Calculated properties

Experimentally, unstrained FeB (Pnma) has an ordered moment of 1.1 μB (for Fe, 4 K, magnetisation). According to LDA, orthorhombic iron monoboride [Cmcm] (+2.25% shear strain between [100] and [001]) has a DOS within ~0.2 eV of EF of 0.815 states/eV per atom, a ⟨vF⟩ of 2.710 10⁵ m/s, a degree of spin polarisation around EF of -46.49 %, a largest local spin magnetic moment μ_spin of 1.396 Bohr magnetons, a strain-induced change in total energy of 2.855 meV per atom and a shear stress τ of 5.343 GPa.

At the PET-OMAD-S+D3(BJ) (machine-learned potential) level, Cs2RbRhCl6 [Fm-3m] (+4.5% shear strain between [110] and [001]) shows a strain-induced change in total energy of 0.740 meV per atom and a shear stress τ of 0.203 GPa.

At the r2SCAN+SOC level, monoclinic Ga4HfZr3 [Cm] shows a formation energy from the elements of -0.70 eV atom⁻¹.

At the LDA level, tetragonal lithium tetrabromozincate [P-42m] shows a low-frequency dielectric constant of 5.2.

At the MACE-MPA-0 (machine-learned potential) level, Pb2GaNbO6 [P4/mmm] shows a VRH shear modulus G of 73.51 GPa, a polycrystalline Young's modulus (Hill) of 191.3 GPa, a single-crystal elastic constant C11 of 280.0 GPa, a single-crystal elastic constant C12 of 104.0 GPa, a single-crystal elastic constant C13 of 110.6 GPa and a single-crystal elastic constant C33 of 235.9 GPa.

According to AM05, CaSiF6 [Fm-3m] has a VRH shear modulus G of 28.06 GPa, a polycrystalline Young's modulus (Hill) of 73.58 GPa, a single-crystal elastic constant C11 of 165.3 GPa, a single-crystal elastic constant C12 of 14.61 GPa and a single-crystal elastic constant C44 of 12.36 GPa.

At the HSE06 level, rhombohedral BiLaO6Sr2 [R-3] (on the lattice of Ca2LaBiO6) (remark: without LO-TO splitting) shows a highest Γ-point phonon frequency of 708 cm-1.

At the LDA level, CrAg3Te4 [P-43m] shows an atomic volume of 30.9 Å3/atom.

According to PBEsol, hexagonal CaSiZn [P63/mmc] has an atomic volume of 20.4 Å3/atom.

According to GFN1-xTB (tight binding), tetragonal Al4GaP5 [I-4] has a VRH shear modulus G of 36.90 GPa, a polycrystalline Young's modulus (Hill) of 93.12 GPa, a single-crystal elastic constant C11 of 107.1 GPa, a single-crystal elastic constant C12 of 40.45 GPa, a single-crystal elastic constant C13 of 48.05 GPa and a single-crystal elastic constant C33 of 98.96 GPa.

At the HSE06 level, tetragonal As6B7N [I-4m2] shows an average electron effective mass of 0.34 m_e.

At the N12 level, tetragonal CaSSeZn [P-4m2] shows an atomic volume of 25.9 Å3/atom.

According to HSE06, trigonal CNNb2Ta2 [P-3m1] has a lowest ω_opt(Γ) (< 0 if imaginary) of 78.60 cm-1.

According to Stillinger-Weber (force field), orthorhombic Cd2S2Se3Zn3 [Imm2] has a lowest ω_opt(Γ) (< 0 if imaginary) of 50.59 cm-1.

At the PBEsol level, trigonal Ga2GeNi3 [P-3m1] shows a ρλ along the c-axis of 10.87 10⁻¹⁶ Ω m², a Poisson's ratio (Voigt–Reuss–Hill average) of 0.391, a longitudinal sound velocity vl (polycrystalline) of 4.983 km s⁻¹, a vt (polycrystal) of 2.108 km s⁻¹ and an elastic Debye temperature θD of 309.7 K.

At the r2SCAN level, rhombohedral AlYZn2 [R-3m] shows a DOS within ~0.2 eV of EF of 0.460 states/eV per atom, a ⟨vF⟩ of 6.776 10⁵ m/s, a free-carrier plasma energy averaged over all directions of 5.401 eV, an intraband plasma frequency ωp (E ∥ ab) of 5.429 eV, a ħω_p,c of 5.346 eV and a ρ × λ (directional average) of 12.18 10⁻¹⁶ Ω m².

According to r2SCAN, In3GaP3Bi [Cm] has a formation energy from the elements of -0.22 eV atom⁻¹.

At the HSE06 level, tetragonal CoIrW2 [P4/mmm] shows a theoretical bandgap energy of 0.00 eV.

According to OFR2, monoclinic Hf2TaTi8Zr [C2/m] has a DOS within ~0.4 eV of EF of 1.142 states/eV per atom.

According to PET-OMat-S+D3(BJ) (machine-learned potential), gamma-indium(II) selenide [R3m] (+1.2% biaxial strain in the (0001) plane) has a lowest ω_opt(Γ) (< 0 if imaginary) of 42.93 cm-1.

At the PET-OMat-S (machine-learned potential) level, orthorhombic Pd5Zn [Cmmm] (remark: without LO-TO splitting) shows a highest Γ-point phonon frequency of 205 cm-1.

When unstrained Cu2MgS4Si (Pmn21) is measured, the optical gap is 3.2 eV (at an unstated temperature, by diffuse reflectance). At the sX-LDA level, wurtzite-stannite Cu2MgS4Si (-3.6% biaxial strain in the (010) plane) shows a theoretical lowest direct band-gap energy E_dir of 3.180 eV.

At the AM05 level, rhombohedral IrRu3Sc2 [R-3m] (on the lattice of Sc2Fe3Ir) shows a DOS within ~0.2 eV of EF of 0.740 states/eV per atom.

According to rVV10, rhombohedral MoS4Ti [R3m] (-2.4% uniaxial strain along [1-100], other dimensions held) (remark: without LO-TO splitting) has a highest Γ-point phonon frequency of 431 cm-1.